DFT results

| Compound | Symmetry | Case | Functional | Volume [Å³ per atom] | observed |
|---|---|---|---|---|---|
| 3C-SiC | F-43m | -3% uniaxial strain along [001] | GFN1-xTB (tight binding) | 11 | unstrained SiC (F-43m): volume = 10.35 Å³/atom (diffraction) |